Simulation summary

Hf₆NiGa₂ [P6̄2m], uniaxially strained by -1.5% along [0001] / DFT-PBEsol / density of states within about 0.2 eV of the Fermi level: 1.008 states/eV per atom / uniaxial stress, positive in tension: -2.562 GPa
MnIrNiAl [Pmmm] / PBEsol+SOC / density of states within about 0.2 eV of the Fermi level: 0.463 states/eV per atom / largest spin moment on one atom: 3.390 μB / largest orbital moment on one atom, in size: 0.033 μB
RhCo₅Ni₄ [P3m1], (0001) in-plane biaxial strain of -2.25% / MS-PBEl / density of states within about 0.2 eV of the Fermi level: 0.760 states/eV per atom / spin polarisation near the Fermi level: -54.11 % / largest spin moment on one atom: 1.919 μB
niobium dioxide [Fmm2] / r²SCAN+D3(BJ) / density of states within about 0.2 eV of the Fermi level: 0.466 states/eV per atom / mean Fermi velocity: 2.870 10⁵ m/s
AuCuGaAl [F4̄3m] / DFT (LDA) / density of states within about 0.2 eV of the Fermi level: 0.426 states/eV per atom / mean Fermi velocity: 8.598 10⁵ m/s
CrMnPt₆ [P4/mmm] / r²SCAN-L / density of states within about 0.2 eV of the Fermi level: 1.123 states/eV per atom / spin polarisation near the Fermi level: 41.83 % / largest spin moment on one atom: 3.935 μB
Fe₃Ni₂ [I4/mmm] / WC / density of states within about 0.2 eV of the Fermi level: 1.128 states/eV per atom / spin polarisation near the Fermi level: -40.25 % / largest spin moment on one atom: 2.614 μB; vs observed: Fe0.6Ni0.4 (alloy, Fm-3m): ordered moment 2.44 μB (polycrystal, for Fe, 298 K, disordered, neutron scattering)
AgCu [R3̄m], uniaxially strained by -1.5% along [0001] / vdW-DF-cx / density of states within about 0.2 eV of the Fermi level: 0.285 states/eV per atom / mean Fermi velocity: 12.20 10⁵ m/s / energy relative to the unstrained cell: 1.875 meV/atom / uniaxial stress, positive in tension: -2.652 GPa
Rb₂Sc₂Bi₂Se [I4/mmm] / DFT-PBEsol / density of states within about 0.2 eV of the Fermi level: 0.280 states/eV per atom
Mn2AlB2 MAB phase [Cmmm], +1.2% biaxial strain in the (100) plane / DFT-r2SCAN / density of states within about 0.2 eV of the Fermi level: 0.325 states/eV per atom / spin polarisation near the Fermi level: 68.13 % / largest spin moment on one atom: 0.549 μB; vs observed: unstrained Mn2AlB2 (Cmmm): ordered moment 0.71 μB (for Mn, 1.6 K, neutron powder diffraction)
Pd₄Zn₃Al [I4/mmm] / BLYP / density of states within about 0.2 eV of the Fermi level: 0.367 states/eV per atom
PtNiCu3Al5 [P4mm] / vdW-DF-C09 / density of states within about 0.2 eV of the Fermi level: 0.224 states/eV per atom
SmMn₂Ga₂ [I4/mmm] / PBEsol+SOC (remark: not the ground state) / density of states within about 0.2 eV of the Fermi level: 2.527 states/eV per atom / largest spin moment on one atom: 5.202 μB / largest orbital moment on one atom, in size: 1.968 μB
RbRuS₂ [C2/c], under an applied pressure of 1.5 GPa / DFT-PBEsol (remark: doubtful: the average over energy may be far from the value at the Fermi level itself, and can even change the other way) / density of states within about 0.2 eV of the Fermi level: 0.595 states/eV per atom
YNiAl₂ [Cmcm] / DFT-PBEsol / density of states within about 0.2 eV of the Fermi level: 0.471 states/eV per atom
Nb2RhCu3Al2 [P3m1] / DFT-HSE06 / density of states within about 0.2 eV of the Fermi level: 0.387 states/eV per atom
AgCu2AlTe4 [I-42m] / DFT-r2SCAN / density of states within about 0.2 eV of the Fermi level: 0.641 states/eV per atom / shear modulus (Hill average): 9.80 GPa / Young's modulus (Hill average): 27.73 GPa / elastic constant C11: 60.49 GPa / elastic constant C12: 53.41 GPa / elastic constant C13: 49.50 GPa
SrIr₄P₃ [P4/mmm] / LDA (VWN) / density of states within about 0.2 eV of the Fermi level: 0.367 states/eV per atom
DyCu₂Si₂ [I4/mmm], +2% strain along the [001] axis, no transverse cell relaxation / DFT-PBEsol (remark: doubtful: the run may have ended in a false, metastable or unconverged electronic or spin state) / density of states within about 0.2 eV of the Fermi level: 1.877 states/eV per atom / spin polarisation near the Fermi level: -86.21 % / largest spin moment on one atom: 4.664 μB / energy relative to the unstrained cell: 18.34 meV/atom; vs observed: unstrained DyCu2Si2 (I4/mmm): ordered moment 8.3 μB (for Dy)
MoRuGe [P-6m2] / DFT-r2SCAN / density of states within about 0.2 eV of the Fermi level: 0.328 states/eV per atom / mean Fermi velocity: 5.674 10⁵ m/s / shear modulus (Hill average): 96.79 GPa / Young's modulus (Hill average): 257.3 GPa / elastic constant C11: 435.3 GPa / elastic constant C12: 273.2 GPa
hcp ruthenium, uniaxially strained by +0.75% along [112̄0] / DFT-PBEsol / density of states within about 0.2 eV of the Fermi level: 0.794 states/eV per atom / mean Fermi velocity: 6.561 10⁵ m/s / energy relative to the unstrained cell: 1.173 meV/atom / uniaxial stress, positive in tension: 3.972 GPa
YNi₂Sb [P6₃/mmc] / MS0 / density of states within about 0.2 eV of the Fermi level: 0.711 states/eV per atom
NbW₄Mo₅ [P4/mmm] / WC (remark: doubtful) / density of states within about 0.2 eV of the Fermi level: 0.612 states/eV per atom
Ta₃NbN₅ [Cm] / OFR2 / density of states within about 0.2 eV of the Fermi level: 0.184 states/eV per atom
Zr2V2C3N [R-3m] / DFT-r2SCAN / density of states within about 0.2 eV of the Fermi level: 0.511 states/eV per atom
Nb₂MoRu [P4/mmm] / SCAN+rVV10 / density of states within about 0.2 eV of the Fermi level: 0.401 states/eV per atom
BiVCl₆ [R3̄], uniaxially strained by +2% along [0001] / DFT (LDA) / density of states within about 0.2 eV of the Fermi level: 0.741 states/eV per atom / spin polarisation near the Fermi level: 100 % / largest spin moment on one atom: 1.747 μB / energy relative to the unstrained cell: 1.257 meV/atom / uniaxial stress, positive in tension: 0.888 GPa
Ba₂LiAuIn₄ [Amm2] / HSEsol+SOC / density of states within about 0.2 eV of the Fermi level: 0.396 states/eV per atom
Hf2Nb2B3 [C2/m], +2% biaxial strain in the (001) plane, other dimensions held / optPBE-vdW / density of states within about 0.2 eV of the Fermi level: 0.484 states/eV per atom
SnHfReS6 [P3m1] / rMS-RPBEl / density of states within about 0.2 eV of the Fermi level: 0.270 states/eV per atom / spin polarisation near the Fermi level: 51.42 % / largest spin moment on one atom: 0.870 μB
HgMn₃S₂Te₂ [Cm], at the lattice parameters of HgZn₃S₂Te₂ / DFT-PBEsol / density of states within about 0.2 eV of the Fermi level: 0.562 states/eV per atom / spin polarisation near the Fermi level: -37.42 % / largest spin moment on one atom: 3.961 μB
Cu2Al3 [P-3m1], +1.6% uniaxial strain along [1-100] / MGGAC / density of states within about 0.2 eV of the Fermi level: 0.212 states/eV per atom